According to MACE-MPA-0 (machine-learned potential), SrCa₄S₅ in C2/m, #12 has a bulk modulus of 55 GPa.
At the SevenNet-l3i5 (machine-learned potential) level, RuZn₂Ge in P6₃/mmc, #194 (remark: doubtful: it relaxed to a cell whose proportions differ from the given one's by over 8%) shows a C44 of 31.23 GPa, a polycrystalline Poisson's ratio ν (Hill average) of 0.383, a longitudinal sound speed in the polycrystalline material of 4.660 km/s, a polycrystalline transverse sound velocity of 2.032 km/s and a Debye temperature (elastic) of 277.0 K.
At the PET-MAD-S 1.6 (machine-learned potential) level, CuGe₂P₃ in Imm2, #44 shows a bulk modulus of 77 GPa. In experiments on CuGe2P3 (alloy, F-43m), the bulk modulus is 86.7 GPa.
At the BEEF-vdW level, CaSnS₂ in P4/mmm, #123 (biaxially strained by +3% in the (001) plane, cell otherwise fixed) shows a calculated direct band gap of 0.204 eV.
At the r²SCAN level, Ag2CdGeSe2Te2 in C2 (-0.5% uniaxial strain along [010]) shows an atomic volume of 29.1 Å³ per atom.
According to HSE06, PtPd₂ in P3̄m1, #164 (biaxially strained by +2% in the (0001) plane) has a calculated E_gap of 0.00 eV.
At the SevenNet-l3i5 (machine-learned potential) level, K₂SnTaO₆ in Fm3̄m, #225 shows a Voigt–Reuss–Hill shear modulus of 74.52 GPa, a Hill-averaged Young's modulus of 192.7 GPa, a C11 of 292.6 GPa, a C12 of 86.27 GPa, a C44 of 59.81 GPa and a polycrystalline Poisson's ratio ν (Hill average) of 0.293.
According to r²SCAN, Ba₆ZrS₈ in Fm3̄m, #225 has a one-third of the trace of the high-frequency dielectric tensor of 4.410, an orientationally averaged refractive index in the long-wavelength limit of 2.100 and a birefringence (ne − no) of 0.000.
At the SevenNet-l3i5+D3(BJ) (machine-learned potential) level, CsAsF4 in C2 shows an atomic volume of 21.4 Å³ per atom. Experimentally, CsAsF4 (P21) has a volume of 21.10 Å³/atom (diffraction).
According to HSEsol, ScAl₃N₄ in R3m, #160 (biaxially strained by -0.75% in the (0001) plane) has a calculated direct band gap of 4.401 eV.
At the HSE06 level, Zr2VN3 in C2/m shows an atomic volume of 11.2 Å³ per atom.
According to PBEsol, rhombohedral tetraaluminium tricarbide (shear strain of +1.8% between the [0001] and [112̄0] directions) has a strain-induced change in total energy of 1.218 meV atom⁻¹ and a shear stress component of 1.892 GPa.